Crystal, Symmetry, System, measured, Functional, Remark, Calculated Eg [eV]
KGaSe2, C2/c, -, -, LDA, doubtful: it relaxed to a cell whose proportions differ from the given one's by over 8%, 2.1
Ga2Al3P2Bi3, R3m, -, -, r2SCAN, -, 0.0
AgInCl4, I-4, 3 GPa, -, HSE06, -, 3.8
VCrPt4, Pmmm, "uniaxial strain ∥ [010]: +3%, transverse dimensions constant", -, HSE06, -, 0.0
BaSr, P-6m2, -, -, GAM, -, 0.0
rhombohedral BaTiO3, R3m, -1.6% biaxial strain in the (11-20) plane, "unstrained BaTiO3 (tetragonal, P4mm): band gap = 3.3 eV", LDA, -, 1.9
α-PbO2-type TiO2, -, "uniaxial strain ∥ [010]: +2.4%, transverse dimensions constant", "TiO2 (Pbcn): band gap = 3.18 eV (powder, nanostructure, valence-loss EELS and UV-VIS diffuse reflectance)", rev-vdW-DF2, -, 2.6
Ca3PBrI2, Pm, -, -, HISS+SOC, -, 3.3
CaIn2Te4, I-4, -, -, HSE06, -, 1.8
RbKNaF3, Imm2, -, -, PBEsol, -, 5.3
Ni4SnSiO8, F-43m, 2 GPa, -, DD-r2SCANH, -, 3.5
Ca6SeTe3S2, C2, -, -, HSE06, -, 2.4
CsGdS2, P6_3/mmc, -, -, LDA+U+SOC, -, 1.7
Cd2Zn5Se7, R3m, -, -, PBEsol, -, 0.7
Bi2S2Te, C2/m, -1.5% [100] uniaxial strain, -, HSE06+D3(BJ), -, 1.6
Sc3GaC, P6_3/mmc, constrained to the Sc3GaO lattice, -, HSE12s, -, 0.0